DFT results

- dhcp Al (space group P63/mmc), started as P63/mmc: DFT-PBE DOS within ~0.2 eV of E_F 0.411 states/eV per atom, G_VRH 27.71 GPa, Hill Young's modulus E_H 74.27 GPa, energy relative to the face-centred cubic (fcc) structure 14.13 meV per atom; vs experimental value: Al (Fm-3m): shear modulus = 25 GPa (approximate), Young's modulus = 70 GPa (bulk)
- zinc-blende ZnSe (space group F-43m): PBE+D3(BJ) atomic volume 22.6 Å3/atom; vs experimental value: volume = 22.55 Å³/atom (diffraction)
- CuInTe2 (space group R3m), -1.6% biaxial strain in the (0001) plane: DFT-PBEsol calculated electronic band gap 0.00 eV; vs experimental value: unstrained CuInTe2 (I-42d): band gap = 1.0 eV
- trigonal Cd2MgSeTe2 (space group No. 156): DFT-PBE θ_D from the mean sound velocity 175.2 K